Compound & Symmetry & Case & Method & Result & measured \\
\hline
TaNb₂C₃ & P3̄m1, No. 164 & - & SevenNet-0 (machine-learned potential) & compression modulus 295 GPa & - \\
Pd₂SeTe & - & freestanding sheet, in the unit cell of Ni₂SeTe & PBEsol & average DOS within approximately ±0.2 eV of the Fermi level 0.799 states/eV per atom & - \\
L10 CoPt & - & - & revPBE & average DOS within approximately ±0.2 eV of the Fermi level 1.052 states/eV per atom; average Fermi velocity 4.032 10⁵ m/s; degree of spin polarisation around EF -62.36 %; maximum spin magnetic moment on a single atom 1.879 μ_B & ordered moment = 1.7 μB (for Co, on a powder) \\
NbMo₂GeSi₅ & Cm, No. 8 & - & MACE-MPA-0 (machine-learned potential) & compression modulus 209 GPa & - \\